* Al3GaAs4 (space group P-43m): GW (G0W0@PBEsol) theoretical E_g (direct) 1.836 eV [lab value: Ga0.25Al0.75As (alloy, F-43m): smallest direct gap 2.42 eV (300 K, Schottky barrier photoresponse)]
* SrCaRu2O6 (space group I-42m): SCAN DOS within ~0.2 eV of E_F 0.812 states/eV per atom
* VHf2NbC4 (space group Pmmm), -3% biaxial strain in the (001) plane, other dimensions held: r²SCAN DOS within ~0.2 eV of E_F 0.330 states/eV per atom, mean biaxial stress (tension positive) -23.53 GPa
* Ti2Fe4SnC (space group P4/mmm), -3.6% biaxial strain in the (100) plane, other dimensions held: LDA total density of states (TDOS) at E_F 0.151 states/eV per atom, elastic strain energy 56.06 meV atom⁻¹, mean biaxial stress (tension positive) -24.85 GPa
* ZrSiN₂O (space group P2₁, #4): r²SCAN (remark: without LO-TO splitting) highest Γ-point phonon frequency 970 cm-1
* SnSi₃Ge₄ (space group Pmm2, #25), under biaxial strain of +1% in the (001) plane: GFN1-xTB (tight binding) elastic strain energy 1.518 meV atom⁻¹, mean biaxial stress (tension positive) 0.997 GPa
* rock-salt ZrN (space group Fm-3m): r²SCAN DOS within ~0.2 eV of E_F 0.327 states/eV per atom, average electron speed at the Fermi level 10.39 10⁵ m/s, shear modulus (VRH average) 157.6 GPa, aggregate Young's modulus Y (VRH) 394.4 GPa, elastic stiffness coefficient c11 562.3 GPa, elastic stiffness coefficient c12 115.6 GPa [lab value: shear modulus 160 GPa, Young's modulus 510 GPa (fcc), C11 471 GPa (rock salt), C12 88 GPa (295 K, neutron scattering)]
* Ag₂CuIn (space group P3m1, #156), under an applied pressure of 5 GPa: PBE DOS within ~0.2 eV of E_F 0.282 states/eV per atom